[HSE] trigonal Pt4SnSe6 (space group P3m1, No. 156): theoretical band gap Eg = 1.36 eV
[r²SCAN] rhombohedral LiAsTe2 (space group R-3m, No. 166): atomic volume = 25.8 Å³ per atom
[HSE] rhombohedral Bi2MgTiO6 (space group R3, No. 146): magnetic moment = 0.00 μB/atom
[r²SCAN+rVV10] orthorhombic CuHgSBr (space group Pna2_1, No. 33): atomic volume = 23.5 Å³ per atom [experimental value: CuHgSBr (Pbam): volume 23.74 Å³/atom (diffraction)]
[r²SCAN+rVV10] Y4Nb3O12(AsO4) (space group P-4): E_f = -3.31 eV/atom
[r²SCAN] chernovite-(Y) (YAsO4): electronic part of the relative permittivity (εel) = 3.34, min ω_opt(Γ) = 92 cm-1, highest phonon frequency at Γ with the non-analytical term correction = 936 cm-1, average polar-mode frequency ⟨ω⟩ = 259 cm-1
[r²SCAN+rVV10] rhombohedral Li2PrIBr2 (space group R3m, No. 160): mass density = 4.97 g/cc, energy above the convex hull of competing phases = 53 meV/atom
[GGA-PBE] hexagonal KTe (space group P6_3/mmc, No. 194): theoretical Eg^dir = 0.68 eV